## LuVN2 in P63/mmc, No. 194, in the unit cell of LuNbN2
HSE06 results
calculated bandgap: 0.62 eV

## MgLa2MoO6 in R-3
MS-B86bl results
average DOS within approximately ±0.2 eV of the Fermi level: 0.446 states/eV per atom
spin polarization near the Fermi level: 100 %
maximum spin magnetic moment on a single atom: 1.573 μ_B

## Al4B3N3As4 in R3m
PET-MAD-S 1.6 (machine-learned potential) results
remark: without LO-TO splitting
ω_max(Γ): 919 cm^-1

## zirconia in C2/m, No. 12
rigid-ion Morse (force field) results
average volume per atom: 15.1 Å^3/atom
experiment: ZrO2 (P21/c): volume = 11.70 Å³/atom (diffraction)

## C4H3F2N in Pbca, at 2 GPa
vdW-DF3-opt1 results
effective mass of electrons: 0.65 m_0

## C10H8Br2F2Sb2Ni in P-1, No. 2, in the unit cell of C10H8Br2F2Sb2Pt
r2SCAN+rVV10 results
magnetic moment per atom: 0.08 μ_B/atom

## Na2PdI6 in R-3, No. 148
r2SCAN+D3(BJ) results
elastic tensor component C13: 10.72 GPa
elastic tensor component C33: 20.80 GPa
elastic tensor component C44: 8.85 GPa
ν (Hill average): 0.290

## SrIn2CdCl6 in R3, No. 146
PBEsol results
average volume per atom: 29.6 Å^3/atom